Simulation summary

formula, symmetry, system, functional, remark, result, experiment
BaMg2Ge2, I4/mmm, -, r2SCAN, -, density 4.45 g/cm³; energy above competing phases -13 meV/atom; cohesive energy 3.20 eV/atom; states at Fermi level 0.17 per eV per atom, -
Th2Os, P6/mmm, (11-20) surface, r2SCAN+rVV10, -, work function 2.71 eV, -
AgCuZnI4, I-4, -, HSE06, -, calculated least direct gap 3.00 eV, -
ZrN (B1) at N richness 0.5, -, -, "Quantum ESPRESSO (PBE, unrelaxed)", -, mean surface energy 1.65 J/m²; share of {100} facets 100 %; mean work function 2.54 eV, -
Mg-doped AlN (10^19 cm⁻³) grown at 1400 °C with an anion share of 1, -, -, VASP (PBEsol), -, acceptor level 0.253 eV, -
PdPb2, I4/mcm, -, r2SCAN+rVV10, -, volume 23.1 Å³/atom, volume 22.95 Å³/atom (diffraction)
half-Heusler TiFeSb, -, "double counting: fixed, kelvin: 600", PBEsol+DMFT at 600 K with a fixed double counting, -, "magnetic ions' share of the states at the poorer edge of the gap by DMFT, taken as 0 if there is no gap or a wide band sets it 0.0 %", -
ThHfTe2F4, P4mm, -, HSE06, -, calculated band gap 2.01 eV, -
"ZnTe, doped with 10^16.7 cm⁻³ Cu, grown at 420 °C with anion share 0.9", -, -, our DFT code (r2SCAN), an upper limit, log10 of the compensating charge per cm³ 12, -
Pd3In3Ga4, Im-3m, (110) facet, r2SCAN+rVV10, -, surface energy 1.11 J/m2, -
K2ThP2, P-3m1, -, r2SCAN, -, volume 30.4 Å³/atom, -
HgZr2TiS6, P3m1, -, r2SCAN, -, calculated band gap 0.00 eV, -
"MoS2: monolayer MoS2 with 4 O added, structure 34ced9", -, -, our DFT code (PBEsol), -, energy from the start -0.49 eV, -
anhydrous lithium hydroxide, P4/nmm, -, r2SCAN, -, volume 8.8 Å³/atom, volume 9.08 Å³/atom (diffraction)
dimer reconstruction with H2N–Si–NH–Si(O)–CH3 units, -, -, "VASP (PBE, half hole)", -, Si 2p shift of the right atom 1.45 eV, -
pyrite-type zinc disulfide, -, -, r2SCAN, -, "electronic permittivity 7.54; lowest optical vibration at Γ 77 cm⁻¹; highest vibration at Γ, with the longitudinal shift 502 cm⁻¹", -
YNi3Ru3P4, P-6m2, -, r2SCAN, -, magnetic moment 0.00 μB/atom, -
H2N-Si-S-Si(O)-OH dimer structure at a strain of −0.5%, -, -, r2SCAN ΔSCF with a full core hole, -, O 1s shift 0.39 eV; Si 2p shift of the left atom 1.11 eV; Si 2p shift of the right atom 1.91 eV, -
calcium dioxide, I4/mmm, -, r2SCAN+rVV10, -, magnetic moment 0.00 μB/atom, -
D022 hafnium trialuminide, -, -, r2SCAN, -, formation energy -0.42 eV/atom, -
Al/GaP(110), -, -, PBEsol, -, log10 of the density of mid-gap states 14.36 per eV and cm²; work of separation 2.07 J/m²; pinning slope S 0.083, -
ZnSc2Ga2O7, P63mc, -, r2SCAN, -, shear modulus 77 GPa; Young's modulus 204 GPa, -
lutetium oxysulphide, P-3m1, -, r2SCAN, -, volume 15.4 Å³/atom, -
SrAgSF, P4/nmm, -, r2SCAN, -, density 5.43 g/cm³; energy above competing phases -17 meV/atom; cohesive energy 4.38 eV/atom, -